Calculated properties

[PBE] DyBi2O4Br (space group P4/mmm): formation enthalpy = -1.95 eV atom⁻¹
[PW91] W (tungsten) (space group Fm-3m): volume = 16.6 A^3/atom; vs experiment: W (Im-3m): volume 15.85 Å³/atom (298 K, diffraction)